Computed values

Within DFT-PBEsol, tetragonal Ga3Co2Fe (P4/mmm) is found to have a V/N of 11 Å3/atom.
rhombohedral CuBa2O2F (R-3m) was studied in r2SCAN+rVV10, where its effective mass of electrons equals 1.10 m_0.
Within DFT-r2SCAN, SrCaMgPAs (Cmc21) (+1.2% biaxial strain in the (100) plane) is found to have a V/N of 26 Å3/atom.
Within DFT-r2SCAN, tetragonal CdAgPS4 (I-4) is found to have a θD from the mean sound velocity of 194.5 K.
Within r2SCAN+rVV10, monoclinic C26H12Cl4GaS14 (P2_1/m) is found to have a theoretical energy band gap of 0.0 eV.
Within DFT-HSE06, orthorhombic SnZnSCl2 (Cmcm) is found to have a theoretical Eg^dir of 3.377 eV.
Within DFT-PBEsol, monoclinic Al2AuAg7Sb (Cm) is found to have a DOS near EF (about ±0.4 eV) of 0.290 states/eV per atom.
Within optB88-vdW, orthorhombic Cu3Mo (Pmmm) (remark: doubtful: it includes the strain energy of another functional's geometry) is found to have a ΔHf of 0.2 eV atom⁻¹.
tetragonal ordered In0.8Ga0.2N (I-4) (+1.2% biaxial strain in the (001) plane) was studied in r2SCAN+D4, where its E_strained − E_unstrained equals 2.009 meV/atom and its average in-plane stress (tensile positive) equals 1.819 GPa.
Within DFT-PBEsol, Hf3Ge2 (P4/mbm) (+6.75% shear strain between [001] and [110]) is found to have a DOS near EF (about ±0.2 eV) of 0.688 states/eV per atom, an E_strained − E_unstrained of 29.20 meV/atom and a shear stress σs of 7.476 GPa.
Within MN15, MgZn5Te6 (P3m1) is found to have a theoretical Eg^dir of 3.286 eV.
Within HSE06+D3, triclinic C10H10Au2Cl2N2O2 (P-1) is found to have a theoretical energy band gap of 3.2 eV.
galena (PbS) (Fm-3m) (+0.5% biaxial strain in the (110) plane) was studied in DFT-r2SCAN (remark: without LO-TO splitting), where its maximum zone-center phonon frequency (no LO-TO splitting) equals 48 cm⁻¹. Experimentally, unstrained PbS (Fm-3m) has a highest zone-centre phonon of 65 cm⁻¹ (at 300 K).
monoclinic Ti2TaS2Se4 (Cm) (-1% biaxial strain in the (001) plane) was studied in BEEF-vdW, where its DOS near EF (about ±0.2 eV) equals 0.441 states/eV per atom.
orthorhombic AlGaPAs (Pmm2) (at 6 GPa) was studied in evGW0@r2SCAN, where its theoretical energy band gap equals 1.8 eV.
BaNa2GeSSe3 (Cmm2) was studied in PET-OMAD-S (machine-learned potential), where its V/N equals 26 Å3/atom.
A two-dimensional (2D) nanosheet of GeBiSbTe4 was studied in HSEsol (remark: doubtful), where its conduction band minimum below the vacuum level equals 5.0 eV.
Within DFT-PBEsol, monoclinic Cu7Ni3 (C2/m) is found to have a DOS near EF (about ±0.2 eV) of 0.609 states/eV per atom.
hexagonal RuZrSi (P-62m) (+3% uniaxial strain along [11-20]) was studied in DFT-r2SCAN, where its lattice parameter a equals 6.705 angstrom, its lattice parameter c equals 3.655 angstrom, its D_calc equals 7.585 g/cm^3, its avg. NN distance rNN equals 2.576 angstrom, its min. Zr–1NN distance equals 2.726 angstrom and its maximum first-shell bond length around zirconium equals 3.072 angstrom. In the lab, unstrained RuZrSi (Fe2P type, P-62m) shows a = 6.684, c = 3.672 Å (298 K).
tetragonal SnAl2BaO6 (P4/mmm) was studied in SevenNet-0 (machine-learned potential), where its bulk modulus B equals 171 GPa.
Within r2SCAN+D3(BJ), C6H4F4Br2Bi2 (P-1) is found to have an effective mass of electrons of 1.51 m_0.
rhombohedral MoWTaN3 (R3) was studied in MACE-MPA-0 (machine-learned potential), where its second-order elastic constant C44 equals 175.8 GPa, its Poisson's ratio from the Hill-averaged bulk and shear moduli equals 0.313, its longitudinal acoustic velocity (polycrystalline average) equals 7.065 km s⁻¹, its shear sound speed (polycrystalline) equals 3.687 km s⁻¹ and its θD from the mean sound velocity equals 564.0 K.
Within GW (G₀W₀@r2SCAN), triclinic SnNaCl3 (P1) (on the lattice of AgSnCl3) is found to have a theoretical energy band gap of 4.8 eV.
Within r2SCAN+rVV10, rhombohedral AuYSTe (R-3m) is found to have a ΔHf of -1.3 eV atom⁻¹.